DFT results

Ac4AsSe3 [Pm-3m]
functional: r²SCAN
volume per atom: 31.9 Å3/atom

ScMoGe [Pnma, No. 62]
functional: r²SCAN
volume per atom: 17.5 Å3/atom

CaY6TcSi8O28 [P1, No. 1]
functional: r²SCAN
volume per atom: 12.6 Å3/atom

half-Heusler ZrIrAs
functional: r²SCAN
volume per atom: 19.1 Å3/atom

Ba4Mn4MoO3(PO4)(P2O7)3 [P1, No. 1]
functional: r²SCAN+U
volume per atom: 13.5 Å3/atom

Sr [Fm-3m]
functional: r²SCAN+rVV10
volume per atom: 56.2 Å3/atom
lab value: volume = 56.32 Å³/atom (diffraction)

Tb2MgNi2 [P4/mbm, No. 127]
functional: r²SCAN
volume per atom: 20.1 Å3/atom

Sr2CoMnSi2O10 [P21/c, No. 14]
functional: r²SCAN
volume per atom: 11.6 Å3/atom

KCa7GaSn6Te7O42 [P3, No. 143]
functional: r²SCAN+rVV10
volume per atom: 13.4 Å3/atom

Ca2OSe [Pmmm]
functional: HSEsol
volume per atom: 20.0 Å3/atom

Si9O2N6 [P21, No. 4]
functional: r²SCAN
volume per atom: 13.8 Å3/atom

Sr16AcBi7Sc7TaO48 [P-1]
functional: HSE
volume per atom: 13.9 Å3/atom

SmThGe2 [Cmcm, No. 63]
functional: r²SCAN
volume per atom: 26.4 Å3/atom

RbBa3Zr4O12 [Im-3m, No. 229]
functional: r²SCAN
volume per atom: 14.9 Å3/atom

Ni6Mo2Sb2O17 [P-1, No. 2]
functional: r²SCAN+U+rVV10
volume per atom: 11.7 Å3/atom

BiCd2Br2 [P21/c, No. 14]
functional: r²SCAN+D4
volume per atom: 33.4 Å3/atom

YVO4 [I41/amd, No. 141]
functional: r²SCAN
volume per atom: 13.3 Å3/atom
lab value: volume = 13.28 Å³/atom (diffraction)

Zr2Ta2C3As [P63/mmc]
functional: GGA-PBEsol
volume per atom: 13.3 Å3/atom

CuGe16F31 [P1, No. 1]
functional: r²SCAN+D4
volume per atom: 15.9 Å3/atom

Ge23N32Te [R-3m, No. 166]
functional: r²SCANh
volume per atom: 10.0 Å3/atom

W3Sb [P4/nmm, No. 129]
functional: r²SCAN
volume per atom: 18.7 Å3/atom

NpCoC [P42/mmc, No. 131]
functional: r²SCAN
volume per atom: 15.7 Å3/atom

Gd2IrO6 [P2/c]
functional: r²SCAN
volume per atom: 13.0 Å3/atom

Ti3Si3As2Te [Pmmn]
functional: r²SCAN
volume per atom: 16.6 Å3/atom